First-principles data

Measurements on Mg0.25Zn0.75O (alloy, wurtzite, P63mc) find a band gap of 3.8 eV (film, 300 K, optical absorption). DSH predicts that neutral Zn_i in ordered Mg0.25Zn0.75O [Cc, no. 9] (32-atom cell) has a calculated widest gap near the Fermi level of 2.588 eV and a calculated gap between filled and empty levels of 2.588 eV.
HSE predicts that ordered Cd0.6Zn0.4Se0.6Te0.4 [P1, no. 1] has a calculated widest gap near the Fermi level of 1.345 eV and a calculated gap between filled and empty levels of 1.345 eV.
DSH gives Cr1 F6 In1 Sc1 [C2, no. 5] a calculated widest gap near the Fermi level of 6.751 eV, a calculated gap between filled and empty levels of 6.751 eV and a largest spin moment on one atom of 3.414 μB.
r²SCAN predicts that Ge5 Si1 [P-6m2, no. 187] has a calculated widest gap near the Fermi level of 0.300 eV and a calculated gap between filled and empty levels of 0.300 eV.
BLYP gives neutral v_Pb in Ba1 Cl4 Pb1 [P4/mmm, no. 123] (24-atom cell) a calculated widest gap near the Fermi level of 3.655 eV and a calculated gap between filled and empty levels of 0.000 eV.
Experiment gives undoped ZnS (8H, P63mc) a band gap of 3.83 eV. PBEsol+U gives I_S (site 4 of 4) in 8H-zinc sulfide (12.5% I) (remark: doubtful: the moment doesn't fit the electron count, so bands are partly filled on this k-mesh) a calculated widest gap near the Fermi level of 0.977 eV and a calculated gap between filled and empty levels of 0.000 eV.
r2SCANh predicts that I substituting for Cl in AcSCl [F-43m] (1 in 16) has a calculated widest gap near the Fermi level of 4.277 eV and a calculated gap between filled and empty levels of 4.277 eV.
GGA-PBEsol gives Ca_La in LaYO3 (lanthanum yttrium oxide) [Imma, no. 74] (1 in 6) (remark: doubtful: the moment doesn't fit the electron count, so bands are partly filled on this k-mesh) a calculated widest gap near the Fermi level of 3.819 eV and a calculated gap between filled and empty levels of 0.000 eV.
N12 predicts that Sn substituting for Ga in perovskite YGaO3 [Pnma] (1 in 8) has a calculated widest gap near the Fermi level of 3.471 eV and a calculated gap between filled and empty levels of 0.000 eV.
Measurements on undoped MgTa2O6 (P42/mnm) find a band gap of 4.28 eV (absorption edge in optical transmission). revPBE0 predicts that H_O (site 2 of 2) in MgTa2O6 (magnesium tantalate) [P42/mnm, no. 136] (1 in 24) (remark: doubtful: the cell isn't fully relaxed) has a calculated widest gap near the Fermi level of 4.335 eV, a net spin moment of the cell of 1 μB and a largest spin moment on one atom of 0.202 μB.
r2SCAN+D4 predicts that neutral v_La in Ba1 La1 N1 O1 [Pca21, no. 29] (32-atom cell) (remark: doubtful) has a calculated widest gap near the Fermi level of 0.892 eV.
TASK gives Ag2 Mg1 Mn1 O4 [P2/m, no. 10] a calculated widest gap near the Fermi level of 0.224 eV and a calculated gap between filled and empty levels of 0.224 eV.